## BaSr2RuO5 (Immm)
r2SCAN meta-GGA results
magnetic moment: 0.00 μB/atom

## huntite-type gadolinium aluminum borate
r2SCAN meta-GGA results
magnetic moment: 0.35 μB/atom

## Sr4CoTiO8 (Cmmm)
r2SCAN+U results
magnetic moment: 0.00 μB/atom

## double perovskite Ba2MnReO6
r2SCAN meta-GGA results
magnetic moment: 0.40 μB/atom
experiment: saturation moment per atom 0.391 μB